According to PET-OMAD-S (machine-learned potential), Sr₃V₂O₈ [R3̄m] has a V/N of 13.8 Å³ per atom. In experiments on Sr3V2O8 (R-3m), the volume is 14.10 Å³/atom (diffraction).

At the r²SCAN level, Au substituting for Rh in WMoIrRh [Pmmm] (1 in 8) shows a substitution energy E_sub of 1.34 eV.

According to GGA-PBEsol, a (100) slab of BaAu₂GaAl [I4̄m2] (4.5-Å-thick slab) has a surface energy σ of 0.94 J m-2.

According to PET-OMat-S (machine-learned potential), Cs₂PdNiH₆ [P3̄m1] has a V/N of 17.2 Å³ per atom.

According to DFT-LDA, GaAl₂P₂Sb [I4̄m2] has a calculated minimum direct band gap of 1.052 eV.

According to r²SCAN, CsHIF₇ [P1̄] has a calculated minimum direct band gap of 5.402 eV.

According to rev-vdW-DF2, the (110) surface of Mg2ZnN2 [I4/mmm] (8.8 Å film) (remark: doubtful: it includes the strain energy of another functional's geometry) has a surface energy σ of 0.79 J m-2.

At the rVV10 level, a sheet of HfNb₂Se₆ [C2/m] (2-layer slab) shows a cleaving energy of 0.49 J m-2.

According to HSE, a neutral missing Ta atom (v_Ta) in TaRuCo₂ [I4/mmm] (relative to the pure elements, supercell of 32 atoms) (remark: doubtful: it includes the strain energy of another functional's geometry) has a formation energy of 5.57 eV.

According to GGA-PBEsol, a neutral Sb antisite on the In site (Sb_In) (next to 3 P and 1 Sb) in In₅P₂As₂Sb [Cm] (relative to the pure elements, supercell of 30 atoms) has a formation energy of 1.65 eV.

According to r²SCAN, an As substitutional on N (As_N) (3-fold site) in W₂N₃ [P6₃/mmc] (site fraction 1/24) has an average DOS within approximately ±0.4 eV of the Fermi level of 0.300 states/eV per atom.

At the GGA-PBEsol level, TaAu₅ [P4/mmm] shows a formation energy per atom of -0.06 eV atom⁻¹.

According to GGA-PBEsol, SmTlS₂ [R3̄m] has a magnetic moment per atom of 1.26 μB/atom.

According to HSE, a (100) slab of RbCu₂I₃ [Pnma] (13.9-Å-thick slab) has a calculated energy band gap of 3.51 eV.

At the GGA-PBEsol level, a (10-11) film of IrPd₂Sn₄ (ca. 11 Å thick, in the ordered crystal's own setting, outermost Sn sites occupied by Ge) shows an average DOS within approximately ±0.2 eV of the Fermi level of 0.399 states/eV per atom.

According to vdW-DF-cx, a neutral N vacancy in SrCaNI [P-6m2] (32-atom cell) (remark: doubtful: a missing or small moment may come from starting with too little spin, or none) has a calculated largest gap near E_F of 0.789 eV and a calculated E_gap (HOMO-LUMO) of 0.000 eV.

According to HSE, a neutral missing Fe atom (v_Fe) in EuFe₄Al₈ [I4/mmm] (relative to the pure elements, supercell of 26 atoms) (remark: doubtful: it includes the strain energy of another functional's geometry) has a formation energy of 1.53 eV.

At the r²SCAN level, the (110) surface of HfCrFeAl [F-43m] (8.6 Å film) (remark: doubtful) shows a calculated energy band gap of 0.00 eV.

According to GGA-PBEsol, a C substitutional on O (C_O) in α-cristobalite SiO₂ [P4₁2₁2] (doped with 6.25% carbon) has a net spin magnetisation per cell of 2 μ_B and a highest spin moment of any atom of 1.003 μ_B.

According to HSE, a (001) slab of Pt₂Ni [I4/mmm] (16.5-Å-thick slab) (remark: doubtful: it includes the strain energy of another functional's geometry) has a surface energy σ of 1.73 J m-2.

At the GAM level, a (110) slab of Nb₅Cu [P4/mmm] (4.7-Å-thick slab) shows an average DOS within approximately ±0.2 eV of the Fermi level of 1.377 states/eV per atom.

At the GGA-PBEsol level, Ti8MoSi3C3 [Cmcm] (far pair) shows an average DOS within approximately ±0.4 eV of the Fermi level of 0.558 states/eV per atom and an energy of the pair relative to the two isolated defects of 0.162 eV.

According to mBEEF, the (010) surface of Ba2HgO2Br2 [C2/m] (10.6 Å film) has a VBM depth below vacuum of 5.46 eV.

According to r²SCAN+SOC, a Se substitutional on As (Se_As) in rock salt InAs [Fm3̄m] (site fraction 1/16) has a substitution energy E_sub of -1.23 eV.